First-principles data

r²SCAN+U+rVV10 run on CoLi₃O₄ [P2/c] finished: highest magnetic moment on any atom = 1.57 Bohr magnetons, saturation magnetic polarisation J_s = 0.00 T, FM stabilisation energy against the most favourable competing order = -8 meV per magnetic atom
r2SCAN run on K2CuIO6 [Fm-3m] finished: net spin moment = 0.20 μB per atom
r²SCAN+U run on Ba2FeWO6 [P-6m2] finished: average volume per atom = 13.9 Å3/atom; vs measured: Ba2FeWO6 (I4/mmm): volume = 13.38 Å³/atom (diffraction)
r²SCAN+rVV10 run on BaCd₂P₂ [P3̄m1] finished: incompressibility = 59 GPa
r2SCAN run on Co2GaAl [Fm-3m] finished: density ρ = 7.74 g/cm^3, energy relative to competing phases = 2 meV/atom, E_coh per atom = 4.33 eV per atom, N(E_F) = 0.21 per eV per atom
r²SCAN+rVV10 run on Cl₁₃Fe₃Rb₃ [P2] finished: formation enthalpy = -1.48 eV per atom
r²SCAN+U fit to orders, mean field run on CsF₄Fe [P4/mmm] finished: mean-field T_N from exchange constants fitted to magnetic orderings = 406 K
r²SCANh run on HNTh [Pnma] finished: average volume per atom = 14.3 Å3/atom
r²SCAN+rVV10 run on Ag₃Ba₂LiS₄ [Cm] finished: average volume per atom = 21.8 Å3/atom
r2SCAN run on GeLi [I4₁/amd] finished: net spin moment = 0.00 μB per atom
a learned potential, which relaxed it where DFT didn't run on stannous chloride (SnCl₂) [Pmn2₁] finished: MLIP-optimized volume = 25.36 Å3/atom, formation energy after relaxation with a machine-learned potential only = -1.141 eV per atom, ML-predicted energy above hull at the ML-relaxed geometry = 25 meV/atom
r²SCAN+rVV10 run on BrCu₃S₃Te [R3m] finished: net spin moment = 0.00 μB per atom
r2SCAN run on K₂MnP [P4/nmm] finished: average volume per atom = 38.4 Å3/atom
r²SCAN+U run on Ni₂O₄Rb [R3̄m] finished: computed energy band gap = 0.34 eV
r²SCAN+rVV10 run on Cs2PdBr5 [P4/mmm] finished: density ρ = 4.39 g/cm^3, energy relative to competing phases = 1 meV/atom, E_coh per atom = 2.95 eV per atom, N(E_F) = 0.07 per eV per atom
r²SCAN+U run on MnNi₂O₆Te [R3] finished: average volume per atom = 10.9 Å3/atom
PBE run on PrNi2 [Fd-3m] finished: density ρ = 8.56 g/cm^3, energy relative to competing phases = 15 meV/atom, N(E_F) = 0.46 per eV per atom
r2SCAN run on CuEuSb [P6₃/mmc] finished: net spin moment = 2.34 μB per atom; vs measured: saturation moment per atom = 2.167 μB (hexagonal ABC-type layered, single crystal, 2 K, magnetisation)
PBE run on RePt8Pb [P4/m] finished: net spin moment = 0.00 μB per atom
r²SCAN+rVV10 run on CsBeHBr2 [P212121] finished: average volume per atom = 27.2 Å3/atom
r2SCAN run on BaMgN₃Ta [I4mm] finished: average volume per atom = 14.5 Å3/atom
r2SCAN run on F₃O₃PTh [Cc] finished: density ρ = 4.25 g/cm^3, energy relative to competing phases = 46 meV/atom, E_coh per atom = 6.01 eV per atom
r²SCAN+rVV10 run on KNZn [P4/nmm] finished: average volume per atom = 15.2 Å3/atom
r²SCAN+rVV10 run on cesium thallium trichloride (CsTlCl₃) [P2₁/c] finished: density ρ = 4.39 g/cm^3, energy relative to competing phases = 13 meV/atom, E_coh per atom = 3.04 eV per atom